Ba$_2$ZrTiO$_6$ (P4mm, no. 99); HSE03; calculated energy band gap: 3.79 eV; vs experiment: Ba2ZrTiO6 (alloy, Pm-3m): band gap 3.3 eV (diffuse reflectance)
Mg2TiGeO6 (R3), +1% uniaxial strain along [0001], other dimensions held; LDA; calculated energy band gap: 3.25 eV
TaNb5N6 (Imm2); r²SCAN; calculated energy band gap: 0.00 eV
Sr$_2$ZrHfO$_6$ (Pmm2, no. 25); PBE; calculated energy band gap: 3.57 eV
zinc-blende InP (F-43m), +0.5% biaxial strain in the (001) plane; mBJ; calculated energy band gap: 1.33 eV; vs experiment: unstrained InP (F-43m): band gap 1.35 eV (300 K)
SnWO$_5$ (I4mm, no. 107); r²SCAN; calculated energy band gap: 2.39 eV
Sr$_2$TiRuO$_6$ (P4/mmm, no. 123), ε$_{biax}$ = +1.5% in the (001) plane, all other strains zero; LDA; calculated energy band gap: 0.00 eV
wurtzite ZnO, +3.6% shear deformation between [1-100] and [0001]; PBE; calculated energy band gap: 0.70 eV; vs experiment: unstrained ZnO (P63mc): band gap 3.2 eV (300 K)
MnNiP (P-62m, no. 189); revTPSS; calculated energy band gap: 0.00 eV
1:2 ordered perovskite Ba$_3$MgNb$_2$O$_9$; PBE0@PBE; calculated energy band gap: 5.39 eV
CuGaI4 (I-4); PBE; calculated energy band gap: 1.54 eV
B$_4$N$_3$P (R-3m, no. 166), +3% shear deformation between [1-100] and [11-20]; HSE06@PBE; calculated energy band gap: 3.52 eV
ScNbO4 (Cmmm); HSE06; calculated energy band gap: 3.48 eV; vs experiment: ScNbO4 (monoclinic wolframite-type, P2/c): band gap 4.8 eV (powder, UV-vis diffuse reflectance)
ZnAl$_2$Te$_4$, sheet; MS2; calculated energy band gap: 0.00 eV
tetragonal K$_2$SnBr$_6$ (P4/mnc, no. 128), +2% axial strain in the [100] direction; WC; calculated energy band gap: 1.43 eV
cubic K$_3$Sb; GW (G₀W₀@PBEsol); calculated energy band gap: 1.56 eV; vs experiment: band gap 1.4 eV (cubic, p-type photocathode)
Cs$_4$PF (Pmn2$_1$, no. 31), ε$_{biax}$ = +4.5% in the (001) plane, all other strains zero; optB88-vdW (remark: doubtful: it relaxed to a cell whose proportions differ from the given one's by over 8%); calculated energy band gap: 0.00 eV
Si$_2$GeO$_6$ (C2, no. 5), (001) in-plane biaxial strain of -1.5%; HSE06@PBE; calculated energy band gap: 6.53 eV
In$_2$Hf$_2$O$_7$ (C2/m, no. 12); PBE; calculated energy band gap: 2.73 eV
TiSiC$_2$ (R3m, no. 160); SCAN; calculated energy band gap: 1.55 eV
SnO2 (P42/mnm), on the lattice of TiO2; HSE06; calculated energy band gap: 4.92 eV; vs experiment: SnO2 (P42/mnm): band gap 3.6 eV (n-type)
ZrTi2Zn2Sn2 (Fmmm); r²SCAN; calculated energy band gap: 0.00 eV
NaBiO$_3$ (R-3c, no. 167); HSE06@PBE; calculated energy band gap: 1.31 eV; vs experiment: NaBiO3 (R-3): band gap 2.6 eV
Sn$_4$S$_7$Te (R3m, no. 160); HSE06; calculated energy band gap: 0.93 eV
HfSSe (C2/m, no. 12), +0.75% shear deformation between [010] and [001]; HSE06@PBE; calculated energy band gap: 1.17 eV
antifluorite Li$_2$Te (Fm-3m, no. 225); revPBE+D3; calculated energy band gap: 2.81 eV
α-LiAlO$_2$, ε$_{biax}$ = +2.4% in the (0001) plane, all other strains zero; LDA; calculated energy band gap: 5.71 eV
TiVO$_4$ (Cm, no. 8), +3% axial strain in the [010] direction; LDA; calculated energy band gap: 0.00 eV
SnSi$_4$Ge$_5$ (R3m, no. 160), (0001) in-plane biaxial strain of -0.75%; PBEsol; calculated energy band gap: 0.00 eV
AgCrF3 (I4/mcm), spins ferromagnetic; LDA; calculated energy band gap: 0.00 eV
rutile HfO$_2$; PBEsol; calculated energy band gap: 3.83 eV; vs experiment: HfO2 (phase not stated): band gap 5.8 eV (approximate value)
γ′-Fe$_4$C, +3% axial strain in the [111] direction; RPBE; calculated energy band gap: 0.00 eV